DFT results

La2SbO2 in I4/mmm; GGA-PBEsol; formation energy from the elements: -2.78 eV per atom
cubic perovskite CdCsBr3 in Pm-3m; PET-MAD-S 1.6 (machine-learned potential); formation energy from the elements: -1.59 eV per atom [experiment: CdCsBr3 (P63/mmc): formation enthalpy = -743 kJ/mol (powder, 298.1 K, solution calorimetry)]
NbTaSrLi2O7 in P4/mmm, 2 + 2 superlattice; AM05; formation energy from the elements: -2.80 eV per atom
zirconium nickel platinum germanide Zr2NiPtGe2 in P-4m2, 3 + 3 superlattice; PET-OMat-S (machine-learned potential); formation energy from the elements: -0.87 eV per atom
ordered Al0.5Ga0.5Sb in C222; r²SCAN; formation energy from the elements: 0.08 eV per atom
ordered In1.5Al0.5NSb in Pmm2; GGA-PBEsol; formation energy from the elements: 0.05 eV per atom
ordered Cd0.5Zn0.25Hg0.25S0.5Se0.5 in R3m, 1 + 1 superlattice; GGA-PBE; formation energy from the elements: -0.53 eV per atom
TiFeSn intermetallic in F-43m; LDA (remark: doubtful: it includes the strain energy of another functional's geometry); formation energy from the elements: -0.13 eV per atom
ordered CsI0.5Br0.5 in Pmma, 4 + 4 superlattice; GGA-PBEsol; formation energy from the elements: -1.81 eV per atom
Nb2PSbS2 in Cm; GGA-PBE; formation energy from the elements: -0.67 eV per atom
SnPbSTe in P4/mmm; GGA-PBE (remark: doubtful: it includes the strain energy of another functional's geometry); formation energy from the elements: -0.28 eV per atom
Re4S2Se5Te in P3m1; MS2 (remark: doubtful: it includes the strain energy of another functional's geometry); formation energy from the elements: -0.06 eV per atom
ordered SnPbSeTe0.5S0.5 in P4/mmm, 2 + 2 superlattice; SevenNet-l3i5 (machine-learned potential); formation energy from the elements: -0.42 eV per atom
Fe2MnNiB4 in Pm, 1 + 1 superlattice; optB88-vdW (remark: doubtful: it includes the strain energy of another functional's geometry); formation energy from the elements: -0.35 eV per atom
ordered CsNaTe0.5S0.5 in P21/m, 2 + 2 superlattice; GGA-PBE; formation energy from the elements: -1.04 eV per atom
ordered Ga0.5Al0.5Sb0.5As0.5 in Cm, 2 + 2 superlattice; PET-MAD-S 1.6 (machine-learned potential); formation energy from the elements: -0.35 eV per atom